Simulation summary

Crystal & Space group & System & Theory & Remark & Result & experimental value \\
\hline
MoWS4 & Cm & - & HSE06@PBE & - & calculated smallest direct gap 2.076 eV & MoWS4 (alloy, P63/mmc): smallest direct gap 1.85 eV (photoluminescence) \\
Sn2Cu3Ag3 & Pm & nickel atom occupying a silver lattice site (site 2 of 3), 16.7% Ni & r2SCAN & - & density of states within about 0.4 eV of the Fermi level 0.276 states/eV per atom & - \\
ZrLuSb & I4/mmm & (100)-oriented surface, 8.5 Å film & PBE & - & work function 3.74 eV & - \\
Zn2CdMg2S5 & R3m & (11-20)-oriented surface, 7.9 Å film & r²SCAN+SOC & doubtful: it includes the strain energy of another functional's geometry & surface energy 0.52 J/m2 & - \\